Calculated properties

formula  symmetry  case  method  result  experimental value
orthorhombic TaW (100) surface  Cmmm  9.6 Å film  r2SCAN meta-GGA  work function φ 3.98 eV  -
LaI3  R-3  -  HSE06@PBE  theoretical energy band gap 4.54 eV  LaI3 (Cmcm): band gap 3.3 eV
Ba2ZrTiO6  Pmm2  V substituting for Ti, 1 in 4  r2SCAN meta-GGA  total spin magnetic moment of the cell 1 μB; maximum local spin moment 0.747 μB  -
Cu2ZnSiSe4  I-4  Ga substituting for Si, 1 in 4  SevenNet-l3i5 (machine-learned potential)  substitution energy E_sub -0.39 eV  -